ScIn7 in Fm-3m
functional: r2SCAN
volume: 24.6 Å³/atom

silver perrhenate in I-42m, #121
functional: r2SCAN
volume: 15.4 Å³/atom
experiment: AgReO4 (I41/a): volume = 14.18 Å³/atom (297 K, diffraction)

CaRhF<sub>6</sub> in R-3, #148
functional: r2SCAN
volume: 14.6 Å³/atom

Rb2PbF6 in P-3m1
functional: r2SCAN
volume: 17.5 Å³/atom

CuSiNS in Pca2<sub>1</sub>, #29
functional: PBE
volume: 14.5 Å³/atom

Pt<sub>3</sub>Ga in P4/mbm, #127
functional: r2SCAN
volume: 15.0 Å³/atom
experiment: volume = 14.76 Å³/atom (diffraction)

silver nitrate in I-4, #82
functional: r²SCAN+rVV10
volume: 12.4 Å³/atom
experiment: AgNO3 (Pbca): volume = 12.97 Å³/atom (diffraction)

Th<sub>2</sub>CO<sub>2</sub> in P-3m1, #164
functional: r2SCAN
volume: 16.7 Å³/atom

LuReOsSi2 in I-4m2
functional: r2SCAN
volume: 16.5 Å³/atom

RbAuCl2 in P4/mmm
functional: r²SCAN+rVV10
volume: 32.4 Å³/atom

manganese(II) bromide in P-3m1, #164
functional: r2SCAN
volume: 28.1 Å³/atom

VCr<sub>2</sub>C<sub>2</sub> in Cmcm, #63, treated as non-magnetic
functional: r2SCAN
volume: 9.1 Å³/atom
experiment: VCr2C2 (Cmcm): volume = 9.27 Å³/atom (diffraction)